Compound	Space group	Case	Method	Remark	Result	experiment
VCo	Pm3̄m	uniaxially strained by +3% along [111]	WC	-	density of states N(E) averaged over approximately E_F ± 0.2 eV 1.061 states/eV per atom; mean magnitude of the group velocity on the Fermi surface 2.594 10⁵ m/s; spin polarisation near the Fermi level 68.41 %; maximum site-projected spin moment 1.193 Bohr magnetons	-
Lu₂ScAuO₆	P1̄	-	PBEsol	-	effective mass of electrons 1.77 m_0	-
Ba₂Al₂O₅	P4/mmm	-	vdW-DF2	-	m_h* (harmonic average over directions) 1.129 m_0	-
CoCu₂AuIn₂	P4̄m2	-	PBEsol+DMFT	-	largest paramagnetic-state d-shell local moment at long times 0.570 Bohr magnetons; highest instantaneous on-site magnetic moment of the d electrons 1.505 Bohr magnetons; quasiparticle mass enhancement 1.667	-
Cs3TeO3F3	R3	-	r2SCAN	-	effective mass of electrons 0.66 m_0	-
AlSb	P63/mmc	-	vdW-DF2	-	atomic volume 26.7 Å3/atom	AlSb (F-43m): volume = 28.86 Å³/atom (diffraction)
RuGaO4	P21/c	-	LAK	-	computed band gap 0.00 eV	-
Cd₃ZnSeTe₃	P3m1	-	r2SCAN	-	elastic stiffness coefficient c13 29.50 GPa; elastic stiffness coefficient c33 82.07 GPa; elastic stiffness coefficient c44 13.45 GPa; Poisson's ratio (Hill) 0.339; aggregate compressional wave velocity V_P 3.423 km/s; polycrystalline transverse sound velocity 1.688 km/s	-
Ti₃CrC₄	R3̄m	-	r2SCAN	doubtful: it includes the strain energy of another functional's geometry	ΔH_f -0.74 eV per atom	-
CaMgPH	R3̄m	+2% biaxial strain parallel to (0001)	LDA	-	computed minimum direct band gap 2.156 eV	-
CsRbCdNiF₆	F4̄3m	(001)-layered antiferromagnetic order	HSE06	-	net spin moment 0.00 μB/atom	-
Mg6GeO8	Fm-3m	+1.6% biaxial strain in the (001) plane, other dimensions held	PBEsol	-	ΔE vs. the undeformed cell 4.863 meV/atom; mean biaxial stress (tension positive) 5.024 GPa	-
AgSbS₂	I4₁/amd	-	PBEsol	-	E − E(C2/c) 31.35 meV/atom	-
TaPd7	C2/m	-	SCAN	-	ΔH_f -0.33 eV per atom	-
BiGaCl6	R-3	-	PBEsol	-	B_0 27 GPa	-
AuBiS	P1	-	PBEsol+SOC	doubtful: it includes the strain energy of another functional's geometry	ΔH_f 0.07 eV per atom	-
Lu3Ga2Al2N7	R3m	-	HSE06	-	density 8.984 g/cm3; average nearest-neighbor distance ⟨d_NN⟩ 2.184 Å; lattice parameter along the a axis 3.135 Å; lattice parameter c 53.16 Å; ⟨d_NN⟩ (Lu site, 6-fold coordination) 2.295 Å	-
CaMgCo₄	F4̄3m	-	PBEsol	-	computed band gap 0.00 eV	-
CdGeO₃	R3̄c	-	r2SCAN	-	effective mass of electrons 0.21 m_0	-
La3B2C2N2	C2/m	-0.5% biaxial strain in the (100) plane	PBEsol	-	atomic volume 15.2 Å3/atom	-
FePt₃	I4/mmm	-	r2SCAN	-	net spin moment 1.07 μB/atom	FePt3 (disordered, Fm-3m): saturation moment per atom = 1 μB (disordered by plastic deformation, 24.9 at.% Fe)
K2CdSnI6	R3	-	r2SCAN	-	computed minimum direct band gap 1.955 eV	-
CaSb	P6₃/mmc	+3% biaxial strain parallel to (0001)	LAK	doubtful: the k-mesh, or the interpolation on it, may be too coarse	ΔE vs. the undeformed cell 13.64 meV/atom; mean biaxial stress (tension positive) 1.965 GPa	-
Sr₂FeZnO₆	Fm3̄m	external pressure of 6 GPa	SCAN	-	density of states N(E) averaged over approximately E_F ± 0.2 eV 0.412 states/eV per atom; spin polarisation near the Fermi level -92.32 %; maximum site-projected spin moment 2.359 Bohr magnetons	-
Mo8Cr	I4/mmm	-1% biaxial strain in the (001) plane	r2SCAN	-	atomic volume 15.0 Å3/atom	-
ScInGaTiO₆	R3	-	PET-OMat-S (machine-learned potential)	-	atomic volume 11.6 Å3/atom	-
Ge₃Te₄	R3̄m	-	rev-vdW-DF2	-	ΔH_f -0.06 eV per atom	-
Ca₂BiI	P4/mmm	-	r2SCAN	-	ΔH_f -1.36 eV per atom	-
In₂O₃	Cmc2₁	+3% biaxial strain parallel to (001)	HSEsol	-	effective mass of electrons 0.29 m_0	unstrained In2O3 (Ia-3): electron mass = 0.3 m_e (density-of-states)
RbKHgSb	P6̄m2	-	LDA	doubtful: it includes the strain energy of another functional's geometry	ΔH_f -0.28 eV per atom	-
Bi₂O₃	P4̄2₁c	uniaxially strained by +0.5% along [110]	MACE-MPA-0+D3(BJ) (machine-learned potential)	-	ΔE vs. the undeformed cell 0.088 meV/atom; uniaxial stress σ (positive in tension) 0.319 GPa	-
ZrTiWTe6	P-31m	-	rev-vdW-DF2	-	ΔH_f -0.47 eV per atom	-